First-principles data

Q: What does PET-MAD-S 1.6 (machine-learned potential) give for Li₂InSi (P6₃/mmc, no. 194) (under 2 GPa)?
A: The mean atomic volume is 19.1 Å³ per atom.

Task: estimate the PET-OMat-S+D3(BJ) (machine-learned potential) result for monoclinic AlNbO₄.
Answer: mean atomic volume 12.0 Å³ per atom

Task: estimate the PET-OMAD-S (machine-learned potential) result for epsilon-HfH₂.
Answer: mean atomic volume 8.5 Å³ per atom
As measured, HfH2 (I4/mmm) has a volume of 8.79 Å³/atom (diffraction).

Q: What does PBE give for TiSiC2 (P63mc)?
A: The mean atomic volume is 11.8 Å³ per atom.

Task: estimate the LDA result for GeC (R3̄m, no. 166) (under 3 GPa).
Answer: mean atomic volume 14.0 Å³ per atom

Q: What does SevenNet-l3i5 (machine-learned potential) give for Pt2GeSi (Pmn21)?
A: The mean atomic volume is 16.2 Å³ per atom.

Task: estimate the PET-MAD-S 1.6 (machine-learned potential) result for GeSnSSe (R3m) (remark: doubtful: it relaxed to a cell whose proportions differ from the given one's by over 8%).
Answer: mean atomic volume 25.0 Å³ per atom

Q: What does PET-OMAD-S (machine-learned potential) give for In₂Ga₃AlP₆ (Cm, no. 8)?
A: The mean atomic volume is 20.0 Å³ per atom.